DFT results

Q: What does r2SCAN+rVV10 shifted to the HSE06 gap give for orthorhombic TaCu2KSe4 (Ama2)?
A: The computed excess of the optical onset over the energy gap is 0.27 eV, the direct absorption edge (α = 10 μm⁻¹) is 3.09 eV, the linear absorption coefficient (direct transitions, 589 nm) is 0.00 per μm and the photovoltaic efficiency limit of a 0.5 μm film from direct optical transitions is 7.8 %.

Task: estimate the r2SCAN+rVV10 result for C11H18CdO10 (P-1).
Answer: Cd 4d electron count per atom (filled states) 10, occupied Cd 4d band center relative to the valence band maximum -6.83 eV, H 1s electron count per atom (filled states) 0.5, occupied H 1s band center relative to the valence band maximum -6.31 eV, C 2p electron count per atom (filled states) 2.5 and occupied C 2p band center relative to the valence band maximum -5.30 eV

Task: estimate the DFT-r2SCAN result for tetragonal PtNiTa2 (P4mm).
Answer: bare intraband plasma frequency ħω_p 4.72 eV, minimum Drude plasma frequency over polarization directions 3.68 eV, lowest plasmon energy ħω_pl 16.28 eV, solar energy absorption of an opaque layer 43 %, visible transmittance T_vis at a film thickness of 10 nm 17 % and hyperbolic bandwidth 0.00 eV

Q: What does DFT-r2SCAN give for rhombohedral Li6KSbO6 (R-3m)?
A: The formation energy is -2.0 eV atom⁻¹.

Q: What does DFT-r2SCAN give for Ta3Mo (Immm)?
A: The stiffness coefficient c11 is 327 GPa, the stiffness coefficient c12 is 169 GPa, the stiffness coefficient c13 is 156 GPa, the stiffness coefficient c22 is 306 GPa, the stiffness coefficient c23 is 172 GPa and the stiffness coefficient c33 is 336 GPa.

Task: estimate the GW (G0W0@r2SCAN) result for cubic ZnLiN (F-43m).
Answer: computed minimum vertical gap between the valence and conduction bands 2.00 eV, Z factor at the valence band edge 0.75, renormalisation factor Z at the conduction-band minimum 0.79, computed SOC-corrected band gap 1.99 eV and computed lowest direct energy gap with spin–orbit effects 1.99 eV
Measurements on it find a band gap of 1.98 eV (photoacoustic spectroscopy).

Task: estimate the r2SCAN+rVV10 result for triclinic C10H14ClMnN5O5 (P-1).
Answer: magnitude of e²qQ/h at the Cl site 8.35 MHz and maximum chlorine nuclear quadrupole resonance (NQR) frequency 4.25 MHz

Q: What does DFT-r2SCAN give for monoclinic In2AgY2 (C2/m)?
A: The bare plasma frequency ω_pl is 2.79 eV, the v_F,rms is 3.79 ×10⁵ m/s, the ρλ is 25.9 ×10⁻¹⁶ Ω m², the smallest intraband plasma frequency is 2.12 eV, the ħω_p (max) is 3.28 eV and the resistivity–mean free path product along the best axis is 19.4 ×10⁻¹⁶ Ω m².